ordered Sn₀.₅Si₀.₅O₂ in Pmn2₁, -0.5% biaxial strain in the (001) plane
functional: vdW-DF-C09
computed minimum vertical band gap: 1.665 eV

rock-salt NaCl in Fm-3m, +2% uniaxial strain along [001], other dimensions held
functional: DFT-PBEsol
E_strain: 0.933 meV atom⁻¹
σ_uniaxial (tensile > 0): 0.995 GPa

Cu2ZnSnSe4 in I-42m, +1.5% biaxial strain in the (001) plane
functional: DFT-PBEsol
E_strain: 1.879 meV atom⁻¹
average in-plane normal stress (+ tensile, − compressive): 0.869 GPa

PtGe2 in Pnnm, +2% biaxial strain in the (001) plane, other dimensions held
functional: DFT-r2SCAN
computed band-gap energy: 0.0 eV
observed: unstrained PtGe2 (Pnnm): band gap = 0 eV (metallic, no gap)

N₂SiZr in Pmmn
functional: PET-OMat-S (machine-learned potential)
ΔHf: -0.8 eV/atom

CdCu₂O₄Si in P3̄m1, on the lattice of Cu2ZnSiO4
functional: DFT-PBEsol
mean density of states in a window of roughly ±0.2 eV centred on EF: 0.364 states/eV per atom
largest on-site spin moment: 0.000 Bohr magnetons

In2GaPAs2 in P3m1
functional: PET-OMAD-S (machine-learned potential)
remark: without LO-TO splitting
highest Γ-point phonon frequency: 312 1/cm

TiSi5N8 in I-4
functional: GFN1-xTB (tight binding)
stiffness matrix element C33: 274.9 GPa
stiffness matrix element C44: 101.8 GPa
Poisson's ratio (Voigt–Reuss–Hill average): 0.322

Ba₂NbO₆Ti in P4/mmm
functional: DFT-r2SCAN
cell volume per atom: 13 Å³/atom

CuNi in P3̄m1, on the lattice of NiPt
functional: DFT (LDA)
mean density of states in a window of roughly ±0.2 eV centred on EF: 1.344 states/eV per atom
mean Fermi speed: 2.259 10⁵ m/s
spin polarization P close to the Fermi level: -66.27 %
largest on-site spin moment: 0.513 Bohr magnetons

CuAu-ordered CuInTe₂, at 2 GPa
functional: DFT-PBEsol
stiffness matrix element C44: 27.07 GPa
Poisson's ratio (Voigt–Reuss–Hill average): 0.351
polycrystalline longitudinal sound velocity: 3.725 km s⁻¹
transverse wave speed cT in a polycrystalline solid: 1.785 km s⁻¹
Debye temperature derived from elastic moduli: 195.4 K
observed: CuInTe2 (I-42d): longitudinal speed of sound = 3.52 km/s (at room temperature, by ultrasonic pulse-echo, on a polycrystal); CuInTe2 (I-42d) at ambient pressure: transverse speed of sound = 1.853 km/s (polycrystal, 295 K, ultrasonic pulse-echo), Debye temperature = 197.5 K (polycrystal, from elastic constants, pulse-echo overlap sound velocities); CuInTe2 (I-42d) at ambient pressure: Poisson's ratio = 0.313

ordered ZnIn₁.₅Al₀.₅O₄ in R3̄m
functional: PBE0@PBE
computed minimum vertical band gap: 4.024 eV